Computed values

Crystal & Space group & System & Method & Remark & Result & experiment \\
\hline
Mn3S2Se & P6_3mc & - & DFT (r2SCAN) & - & volume 24 Å³/atom & - \\
TiTaNiCu2 & P4/nmm & -3.6% biaxial strain in the (110) plane, other dimensions held & mTASK & - & density of states within about 0.2 eV of the Fermi level 0.431 states/eV per atom & - \\
vacancy-ordered double perovskite Cs2PtCl6 & Fm-3m & -0.8% uniaxial strain along [110] & GLLB-SC & doubtful & mean electron effective mass 1.01 m_e & - \\
PuSb & Fm-3m & +2.25% biaxial strain in the (001) plane & DFT (LDA) & - & net magnetic moment 2.5 μB/atom & unstrained PuSb (Fm-3m): saturation moment per atom 0.34 μB (single crystal, 5 K, SQUID magnetization) \\
Cu2Cr3SbSe8 & R-3m & spins 120° order & DFT-PBEsol & - & largest spin moment on one atom 2.676 μB; energy relative to the parallel start 54.62 meV per Cr atom & - \\
CaLuCuS3 & Cmcm & - & BEEF-vdW & - & volume 20 Å³/atom & - \\
Sn5Zn2Hf4 & P2/m & - & HISS & - & volume 21 Å³/atom & - \\
C10H12P2O4 & P-1 & - & HSE06+D3 & - & volume 11 Å³/atom & - \\
Ga4InP4Sb & R3m & - & hybrid DFT (HSE06) & - & theoretical smallest direct gap 0.624 eV & - \\
BiTi2Sc2Sb & I4mm & - & SG4 & - & density of states within about 0.4 eV of the Fermi level 1.095 states/eV per atom & - \\
Ni2Sr3O5 & Cmmm & - & DFT (LDA) & - & net magnetic moment 0.0 μB/atom & - \\
MgAuSb & P63/mmc & - & sX-LDA & - & theoretical band gap 0.0 eV & - \\
GaAl2ZnLa & I4mm & - & DFT (r2SCAN) & - & density of states within about 0.2 eV of the Fermi level 0.276 states/eV per atom & - \\
SiH2Br2 & C2/c & under 4 GPa pressure & PBEsol+D3(BJ) & doubtful & hole mass (harmonic mean over directions) 1.278 m_e & - \\
AlAg7 & Pmmm & - & DFT-PBEsol & - & elastic Debye temperature 234.8 K & - \\
MgRuCuZn & Pmmm & +1.2% biaxial strain in the (001) plane & DFT (r2SCAN) & - & lattice constant a 3.429 Å; lattice constant b 4.034 Å; lattice constant c 4.019 Å; density 7.595 g/cm³; mean distance to the nearest neighbour 2.642 Å; shortest distance from Zn to its first shell of neighbours 2.642 Å & - \\
Rh2Cd2RbKCl12 & C2 & - & DFT-PBEsol & - & volume 28 Å³/atom & - \\
NiFe2W & P4/mmm & - & DFT-PBEsol & - & net magnetic moment 0.4 μB/atom & - \\
TiSr4GeO8 & Cmmm & same cell size and shape as Sr4SiGeO8 & MS0 & - & theoretical smallest direct gap 3.782 eV & - \\
Au2U & P6/mmm & - & DFT-PBEsol & not the ground state & density 18.07 g/cm³; mean distance to the nearest neighbour 2.818 Å; lattice constant a 4.783 Å; lattice constant c 2.931 Å; mean distance from the Au site to its 11 nearest neighbours 2.991 Å & a = 4.756, c = 3.11 Å (diffraction) \\
CrRb3H6 & Fm-3m & - & MACE-MPA-0 (machine-learned potential) & - & longitudinal speed of sound in a polycrystal 3.589 km/s; transverse speed of sound in a polycrystal 2.086 km/s; elastic Debye temperature 263.9 K & - \\
Mg2AsBiO6 & R3 & - & DFT (r2SCAN) & - & density 6.276 g/cm³; mean distance to the nearest neighbour 1.930 Å; lattice constant a 5.228 Å; lattice constant c 14.37 Å; mean distance from the As site to its 6 nearest neighbours 1.864 Å & - \\
SrCo3 & R-3m & - & PET-OMat-S (machine-learned potential) & - & formation energy 0.2 eV/atom & - \\
In2Cu2NiAuHf2 & P-4m2 & - & SevenNet-l3i5 (machine-learned potential) & - & shear modulus (Hill average) 26.16 GPa; Young's modulus (Hill average) 73.10 GPa; elastic constant C11 158.9 GPa; elastic constant C12 85.38 GPa; elastic constant C13 110.0 GPa; elastic constant C33 135.8 GPa & - \\
CoCu3Sn4 & P4/mmm & - & DFT-PBEsol & - & density of states within about 0.2 eV of the Fermi level 0.600 states/eV per atom & - \\
Fe4STe3 & P4mm & +4.5% biaxial strain in the (001) plane & MGGAC & - & density of states within about 0.2 eV of the Fermi level 0.829 states/eV per atom; spin polarisation near the Fermi level -29.87 %; largest spin moment on one atom 2.973 μB & - \\
dinickel trioxide & Ia-3 & - & DFT (r2SCAN) & without LO-TO splitting & highest zone-center phonon frequency 651 cm-1 & - \\
MgGeP2 & I-42d & - & DFT (r2SCAN) & - & onset of strong absorption (10 per μm) 2.533 eV; reflectance at 589 nm 30.80 %; refractive index at 589 nm 3.495; extinction coefficient at 589 nm 0.001; refractive index at 193 nm 1.748; extinction coefficient at 193 nm 2.423 & - \\
carbon dioxide & Pbcn & - & rVV10 & - & energy relative to the P42/mnm structure 5.57 meV/atom & - \\
PdMg2Sr & Cmcm & - & DFT (LDA) & doubtful: it includes the strain energy of another functional's geometry & formation energy -0.4 eV/atom & - \\
Sc6GeTe3Se2 & C2/m & - & MACE-MPA-0 (machine-learned potential) & - & formation energy -1.3 eV/atom & - \\
ZrCd2Sb & I-4m2 & - & hybrid DFT (HSE06) & - & formation energy -0.2 eV/atom & - \\